* 4H diamond (C): WC elastic constant C33 1264 GPa, elastic constant C44 476.6 GPa, Poisson's ratio (Hill average) 0.076, Vickers hardness (empirical estimate) 79.45 GPa, longitudinal speed of sound in a polycrystal 18.03 km/s, transverse speed of sound in a polycrystal 12.22 km/s [experiment: C (diamond, Fd-3m): Poisson's ratio = 0.07 (indenter), Knoop hardness = 7000 kgf/mm² (298 K), longitudinal speed of sound = 17.5 km/s, transverse speed of sound = 12300 m/s]
* AgAs2 in No. 58: PBE density of states within about 0.2 eV of the Fermi level 0.255 states/eV per atom
* Sn6PbSi3 in No. 8: r²SCAN density 5.442 g/cm³, mean distance to the nearest neighbour 2.593 Å, lattice constant a 22.85 Å, lattice constant b 4.427 Å, lattice constant c 6.285 Å, β of the conventional cell 105.6 °
* Nb2MnCoSb2 in R3m, +3% uniaxial strain along [11-20]: PBE energy relative to the unstrained cell 8.876 meV/atom, uniaxial stress, positive in tension 5.406 GPa
* HfNb2N3 in No. 164: PBEsol density 10.45 g/cm³, mean distance to the nearest neighbour 2.205 Å, lattice constant a 3.111 Å, lattice constant c 7.702 Å, mean distance from the Hf site to its 6 nearest neighbours 2.207 Å
* wurtzite ZnS in P63mc: BLYP computed band gap 2.22 eV [experiment: band gap = 3.91 eV (2H, 2 K, gap at Gamma)]
* HfNb4C2N3 in No. 160, biaxial ε∥ = +1.6%, (0001) plane: PBE density of states within about 0.2 eV of the Fermi level 0.371 states/eV per atom
* ZrNb2N3 in No. 71: PBE volume 11.2 Å³ per atom
* V3Zn2C in No. 213: PBE net magnetic moment 0.00 μB per atom
* CdPbSSe in No. 156, at the lattice parameters of CdHgSSe: PBE mean electron effective mass 0.21 electron masses
* Mg2ZnO3 in No. 164, biaxial ε∥ = -0.5%, (11-20) plane: optB88-vdW hole mass (harmonic mean over directions) 1.132 m_e, energy relative to the unstrained cell 0.504 meV/atom, mean in-plane stress, positive in tension -1.651 GPa
* CaCl2-type CaBr2: MACE-MPA-0 (machine-learned potential) (remark: doubtful) lowest optical phonon at the zone centre (negative if imaginary) 15.58 cm⁻¹
* Mo2MnB2 in No. 127: PBEsol (remark: not the ground state) density of states within about 0.2 eV of the Fermi level 0.511 states/eV per atom, spin polarisation near the Fermi level 4.19 %, largest spin moment on one atom 1.953 μB
* Zr3CN2 in No. 12, C2/m atomic arrangement with 44% mixed pairs: TPSS density of states within about 0.4 eV of the Fermi level 0.282 states/eV per atom
* Ga2Sn in No. 194: RPBE (remark: doubtful: it includes the strain energy of another functional's geometry) formation energy 0.11 eV per atom
* PtNi3 in No. 221, at the lattice parameters of MnNi3: PBEsol density of states within about 0.2 eV of the Fermi level 1.627 states/eV per atom, spin polarisation near the Fermi level -49.28 %, largest spin moment on one atom 0.510 μB
* SrHfO3 in No. 63: PBE volume 13.9 Å³ per atom
* rock-salt GaN in Fm-3m, at 10 GPa: HSE06 computed smallest direct gap 4.691 eV [experiment: GaN (hexagonal, P63mc) at ambient pressure: band gap = 3.4 eV]
* Sb2Se3, ultrathin sheet: LAK electron affinity 3.99 eV
* α-quartz SiO2 in P3221, +2.4% uniaxial strain along [0001]: PBEsol volume 13.2 Å³ per atom [experiment: unstrained SiO2 (P3221): volume = 12.56 Å³/atom (diffraction)]
* Nb2TiCrN4 in No. 10: PET-OMat-S (machine-learned potential) formation energy -1.01 eV per atom
* CaSn3O4 in No. 8, under 2 GPa: rev-vdW-DF2 volume 16.4 Å³ per atom
* ZrVSe4 in Pc, -3.6% biaxial strain in the (001) plane, other dimensions held: HSE06 computed band gap 0.00 eV
* Ga3AlN4 in Amm2, -1% uniaxial strain along [010]: PBEsol lowest optical phonon at the zone centre (negative if imaginary) 133.8 cm⁻¹, mean electronic relative permittivity 5.507, long-wavelength refractive index (mean over directions) 2.347